Calculated properties

| compound | space group | theory | remark | result | measured |
|---|---|---|---|---|---|
| NaReO4 | P21/c | r²SCAN+rVV10 | - | V/N 15 Å³/atom | - |
| MoBr2Cl2 | Immm | r²SCAN+D4 | - | V/N 26 Å³/atom | - |
| CaCr4C4(130) surface | I4/m | r²SCAN | - | E_surf 1.6 J/m^2 | - |
| Ge2TeSe | Pm | r²SCAN+rVV10 | - | formation energy from the elements -0.1 eV/atom | - |
| Ca3TeO6 | R-3 | r²SCAN | - | strain at ultimate tensile strength (UTS) 20 %; ideal tensile strength in the [001] direction 17.4 GPa | - |
| Sc2In | P63/mmc | r²SCAN | the magnetic order is undecided | largest local moment 0.42 μ_B; magnetization 0.16 T; absolute value of the spin polarization at EF 81 %; energy advantage of parallel spin alignment over the best alternative arrangement 1 meV per magnetic atom | - |
| Y5Ge3(11-22) surface | P63/mcm | r²SCAN | - | work function φ 3.2 eV | - |
| olivine-type Cd2GeO4 | - | HSE | - | theoretical VBM–CBM gap 2.8 eV | band gap 3.15 eV (powder, photoelectrolysis spectra) |
| Gd3YO6 | R-3 | r²SCAN | - | crystallographic density Dx 7.00 g/cm³; energy relative to the most stable decomposition products 15 meV/atom; crystal binding energy relative to isolated atoms 7.06 eV/atom | - |
| VO(SeO3) | P21/c | r²SCAN | - | net spin moment 0.0 Bohr magnetons per atom | - |
| Na2ZnSn3 | Pmc21 | r²SCAN | - | net spin moment 0.0 Bohr magnetons per atom | - |
| Mg2FeO4 | Cmmm | r²SCAN+U | - | net spin moment 0.0 Bohr magnetons per atom | - |
| Ba2CaSi4B2O14 | I-42m | r²SCAN | - | V/N 13 Å³/atom | volume 13.43 Å³/atom (diffraction) |
| Ti3Ge(310) surface | I-4 | r²SCAN | - | E_surf 1.9 J/m^2 | - |
| AgGaO2(210) surface | Pna21 | r²SCAN | - | E_surf 1.0 J/m^2 | - |
| La5O2NS4 | C2/m | AMSET (on r²SCAN's bands) | - | electron mobility μn in the solar cell 5.1 cm2/V·s; μh in the photovoltaic cell 3.9 cm2/V·s | - |